Q: What does DFT (r2SCAN) give for CaMnSi (space group P4/nmm)?
A: The largest atomic moment is 3.75 μB, the magnetisation is 0.00 T and the lead of parallel spins over the best other order is -297 meV per magnetic atom.
In the lab, CaMnSi (P4/nmm) shows an ordered moment of 3.27 μB (powder, for Mn, neutron diffraction).